{"compound": "B2LaS6Sc", "space_group": "R-3", "method": "PET-OMat-S+D3(BJ) (machine-learned potential)", "remark": "without LO-TO splitting", "top zone-centre optical mode [1/cm]": 828}
{"compound": "NiSe", "space_group": "P4_2/mmc", "method": "PBE", "remark": "without LO-TO splitting", "top zone-centre optical mode [1/cm]": 306}
{"compound": "rocksalt CV", "space_group": "Fm-3m", "method": "PET-OMAD-S (machine-learned potential)", "remark": "without LO-TO splitting", "top zone-centre optical mode [1/cm]": 574}
{"compound": "AlGa3N4", "space_group": "P3m1", "system": "+1% biaxial strain in the (0001) plane", "method": "PBEsol", "remark": "without LO-TO splitting", "top zone-centre optical mode [1/cm]": 747}
{"compound": "PbSiAs2", "space_group": "R3m", "system": "+1.5% biaxial strain in the (0001) plane", "method": "PBE+D3(BJ)", "remark": "without LO-TO splitting", "top zone-centre optical mode [1/cm]": 427}
{"compound": "TiSi5N8", "space_group": "R-3m", "method": "MACE-MPA-0 (machine-learned potential)", "remark": "without LO-TO splitting", "top zone-centre optical mode [1/cm]": 892}
{"compound": "4H-Ge", "system": "-3% biaxial strain in the (0001) plane", "method": "PET-OMAD-S (machine-learned potential)", "remark": "without LO-TO splitting", "top zone-centre optical mode [1/cm]": 299, "experimental value": "unstrained Ge (diamond cubic, Fd-3m): highest zone-centre phonon 300.5 cm⁻¹ (300 K, micro-Raman spectroscopy)"}
{"compound": "Al2As5Ga4P", "space_group": "P3m1", "method": "GFN1-xTB (tight binding)", "remark": "without LO-TO splitting", "top zone-centre optical mode [1/cm]": 348}
{"compound": "Bi2CaFeMn", "space_group": "I-4m2", "method": "PET-OMat-S (machine-learned potential)", "remark": "without LO-TO splitting", "top zone-centre optical mode [1/cm]": 198}
{"compound": "BrIn", "space_group": "Cmcm", "system": "+1% uniaxial strain along [100]", "method": "LDA", "remark": "without LO-TO splitting", "top zone-centre optical mode [1/cm]": 111}
{"compound": "Hg4SeTe3", "space_group": "P-43m", "method": "SevenNet-0+D3(BJ) (machine-learned potential)", "remark": "without LO-TO splitting", "top zone-centre optical mode [1/cm]": 143}
{"compound": "2H-WS2", "space_group": "P63/mmc", "system": "-0.75% uniaxial strain along [11-20]", "method": "rVV10", "remark": "without LO-TO splitting", "top zone-centre optical mode [1/cm]": 419, "experimental value": "WS2 (P63/mmc): highest zone-centre phonon 438 cm⁻¹ (at 300 K, by infrared reflectance, on a pressed pellet)"}
{"compound": "CoMgO2", "space_group": "P3m1", "method": "rigid-ion Morse (force field)", "remark": "not the ground state; without LO-TO splitting", "top zone-centre optical mode [1/cm]": 644}
{"compound": "H-LaBO3", "space_group": "P21/m", "method": "PBE", "remark": "without LO-TO splitting", "top zone-centre optical mode [1/cm]": 1233}
{"compound": "HfSe4Ti", "space_group": "P2_1/m", "method": "MACE-MPA-0 (machine-learned potential)", "remark": "without LO-TO splitting", "top zone-centre optical mode [1/cm]": 216}
{"compound": "BiO6Pb2Sc", "space_group": "Amm2", "method": "PBEsol", "remark": "without LO-TO splitting", "top zone-centre optical mode [1/cm]": 638}